DFT results

La2MgRh4Bi3 (P-4m2)
functional: r²SCAN
states at the Fermi level: 0.53 per eV per atom

Sr4Rh3C5 (C2/m)
functional: r²SCAN
elastic constant (C11): 114 GPa
elastic constant (C12): 36.8 GPa
elastic constant (C13): 84.1 GPa
elastic constant (C22): 161 GPa
elastic constant (C23): 42.8 GPa
elastic constant (C33): 99.3 GPa

Y4SbTe3 (I4/mmm)
functional: r²SCAN+rVV10
absorption of a small sphere in water (400 to 700 nm): 14 μm²/μm³
absorption of a small sphere in water (700 to 1350 nm): 25 μm²/μm³

(C4H6O6)(C4H4N2) (P1)
functional: r²SCAN+rVV10
nearest neighbours (H–O): 0.98 Å
nearest neighbours (C–H): 1.08 Å
nearest neighbours (C–O): 1.21 Å
nearest neighbours (C–N): 1.33 Å

CaMn3(CO3)4 (R32)
functional: r²SCAN+U
field gradient Vzz (Ca): -1.66 ×10²¹ V/m²
field gradient's asymmetry (Ca): 0.00
quadrupole coupling size (Ca): 1.64 MHz
highest NQR line (Ca): 0.351 MHz
field gradient Vzz (Mn): -1.35 ×10²¹ V/m²
field gradient's asymmetry (Mn): 0.03

Sr5AgO6 (C2/m)
functional: r²SCAN shifted to the HSE06 gap
refractive index at long wavelengths: 2.17
electronic permittivity: 4.72
refractive index at 589 nm: 3.22
birefringence at long wavelengths: 0.444
birefringence at 589 nm: 1.815
onset of direct absorption at 1 per μm: 1.54 eV

ordered In0.5Ga0.5N (Pmc21)
functional: HSE
calculated band gap: 1.59 eV
experiment: In0.5Ga0.5N (alloy, wurtzite, P63mc): band gap 1.75 eV (film, 295 K, optical absorption)

CoRu4Al5 (P4/mmm)
functional: r²SCAN
bulk modulus: 207 GPa

GdMo2Al4 (I4/mmm)
functional: r²SCAN
permittivity at 633 nm (ε1): 1.5
permittivity at 633 nm (ε2): 17

KCeSeS (R3m)
functional: r²SCAN+rVV10
nearest neighbours (Ce–S): 2.88 Å
nearest neighbours (Ce–Se): 2.98 Å
nearest neighbours (K–Se): 3.28 Å

Sr2Ir2O7 (Imma)
functional: r²SCAN
energy of formation: -1.77 eV/atom

Sc3Ni2In4 (P-6)
functional: r²SCAN
interband ε2 (3 eV): 16
interband ε2 (5 eV): 9.6